Simulation summary

## InB$_2$As$_3$ (space group P6$_3$/m)
DFT (LDA) results
remark: doubtful: it includes the strain energy of another functional's geometry
formation energy: 0.49 eV per atom

## hafnium niobium boride Hf$_2$Nb$_2$B$_3$ (space group C2/m)
DFT-PBEsol results
formation energy: -0.43 eV per atom

## NbOBrI$_2$ (space group C2/m)
SevenNet-l3i5+D3(BJ) (machine-learned potential) results
volume: 29.1 Å³ per atom

## Zn$_2$PN$_3$ (space group Cmc2$_1$), +2% (001) biaxial strain, out-of-plane dimension fixed
HSE06+BSE results
refractive index at 589 nm with excitons: 2.291

## delafossite ScCuO2 (space group R-3m), +4.5% biaxial strain in the (0001) plane
QSGW results
computed band gap: 4.91 eV
experiment: unstrained ScCuO2 (3-layer polytype, R-3m): optical gap = 3.88 eV (powder, UV-vis absorption spectra)

## In$_4$BSb$_2$As$_3$ (space group R3m)
SCAN+rVV10 results
remark: doubtful: it includes the strain energy of another functional's geometry
formation energy: 0.11 eV per atom

## Hf2Zr2S5Te3 (space group Pm), -3.6% uniaxial strain along [001], other dimensions held
HSE06+D3(BJ) results
density of states within about 0.4 eV of the Fermi level: 0.103 states/eV per atom

## barium gallium bismuth antimonide Ba$_6$GaBiSb (space group P-6)
TASK results
density of states within about 0.2 eV of the Fermi level: 0.752 states/eV per atom

## HfPd7 (space group Fm-3m), at 3 GPa
GFN1-xTB (tight binding) results
shear modulus (Hill average): 38.96 GPa
Young's modulus (Hill average): 107.1 GPa
elastic constant C11: 175.6 GPa
elastic constant C12: 125.6 GPa
elastic constant C44: 52.46 GPa
Poisson's ratio (Hill average): 0.374

## CaB$_2$O$_4$ (space group Cccm)
DFT (LDA) results
remark: doubtful: it includes the strain energy of another functional's geometry
formation energy: -2.97 eV per atom
experiment: CaB2O4 (Pbcn): formation enthalpy = -2027.1 kJ/mol, or -3.0014 eV/atom (298 K)

## Bi2MoO6 (space group I-42m)
evGW0@r2SCAN results
computed band gap: 3.90 eV
experiment: Bi2MoO6 (Pca21): band gap = 2.7 eV (approximate value)

## MgGeTeO$_6$ (space group P312)
HSE12s results
computed smallest direct gap: 5.365 eV

## vanadium chromium gallium carbide VCrGaC (space group P3m1), P3m1 ordered phase, 17% dissimilar pairs
MACE-MPA-0 (machine-learned potential) results
volume: 11.6 Å³ per atom

## tantalum antimonide Ta$_3$Sb$_4$ (space group I4/mmm)
vdW-DF3-opt1 results
density of states within about 0.2 eV of the Fermi level: 0.460 states/eV per atom

## Sr$_3$GeO (space group Pnma), under 2 GPa pressure
DFT-PBEsol results
reflectance at 589 nm: 44.44 %
refractive index at 589 nm: 3.669
extinction coefficient at 589 nm: 2.148
refractive index at 193 nm: 1.224
extinction coefficient at 193 nm: 1.295

## C6H18AlCl3N2 (space group Pnma, no. 62), -1% [100] uniaxial strain
HSE06+D3 results
longest distance from Al to its first shell of neighbours: 2.183 Å
mean transverse strain: 0.367 %

## FeIn intermetallic (space group P6/mmm), spin-parallel state
TM results
volume: 17.7 Å³ per atom

## TlSbSe$_2$ (space group R-3m)
RPA@r2SCAN results
remark: doubtful: it includes the strain energy of another functional's geometry
formation energy: -0.35 eV per atom

## titanium chromium carbide Ti$_2$Cr$_2$C$_3$ (space group R3m)
MACE-MPA-0 (machine-learned potential) results
shear modulus (Hill average): 93.83 GPa
Young's modulus (Hill average): 244.0 GPa
elastic constant C11: 347.2 GPa
elastic constant C12: 114.8 GPa
elastic constant C13: 135.2 GPa
elastic constant C33: 372.4 GPa

## Ni$_2$Cu$_3$Ag$_3$Al$_2$ intermetallic (space group Pm)
DFT-PBEsol results
volume: 13.5 Å³ per atom

## C10H4N2S2 (space group P21/c), +3% biaxial strain in the (010) plane, other dimensions held
r2SCAN+D3(BJ) results
mean distance to the nearest neighbour: 1.238 Å
shortest distance from S to its first shell of neighbours: 1.708 Å
longest distance from S to its first shell of neighbours: 1.729 Å

## C$_6$H$_{12}$N$_3$OP (space group R3m), under 8 GPa pressure
rVV10 results
volume: 6.4 Å³ per atom
experiment: C6H12N3OP (R3m) at ambient pressure: volume = 7.89 Å³/atom (diffraction)

## GeH$_3$Cl (space group Cmc2$_1$), under 1 GPa pressure
HSE06+D3 results
volume: 15.1 Å³ per atom

## AlB4NAs4 (space group R3m), at 5 GPa
SevenNet-0 (machine-learned potential) results
volume: 13.2 Å³ per atom

## YbPd$_2$Pt intermetallic (space group P4/mmm), (001) in-plane biaxial strain of +0.8%
DFT-HSE06 results
computed band gap: 0.00 eV

## hafnium zirconium carbide Hf$_3$ZrC$_2$ (space group Pm), uniaxial [010] strain of +2%
MN12-L results
density of states within about 0.2 eV of the Fermi level: 0.539 states/eV per atom

## Al$_2$Ga$_2$P$_3$As (space group P3m1)
CAM-B3LYP results
onset of strong absorption (10 per μm): 5.966 eV
reflectance at 589 nm: 18.16 %
refractive index at 589 nm: 2.485
extinction coefficient at 589 nm: 0.000
refractive index at 193 nm: 4.019
extinction coefficient at 193 nm: 0.564

## nickel copper antimonide Ni$_5$CuSb$_2$ (space group R-3m), R-3m ordered phase, 50% dissimilar pairs
DFT-r2SCAN results
volume: 13.4 Å³ per atom

## C$_{16}$F$_8$I$_2$ (space group P2$_1$/c)
HSE06+D3(BJ) results
computed smallest direct gap: 2.908 eV
hole mass (harmonic mean over directions): 5.227 m_e

## tungsten molybdenum selenide WMo$_2$Se$_6$ (space group P-6m2), (0001) in-plane biaxial strain of +3%
HSE06+D3 results
computed smallest direct gap: 1.450 eV
hole mass (harmonic mean over directions): 0.846 m_e
energy relative to the unstrained cell: 25.55 meV/atom
mean in-plane stress, positive in tension: 6.364 GPa

## ZrFeBC (space group P4/nmm)
DFT-PBEsol results
remark: not the ground state
formation energy: -0.62 eV per atom

## Co$_2$RuPd intermetallic (space group P2$_1$/m)
DFT-HSE06 results
density of states within about 0.2 eV of the Fermi level: 0.416 states/eV per atom
spin polarisation near the Fermi level: -27.58 %
largest spin moment on one atom: 2.253 μB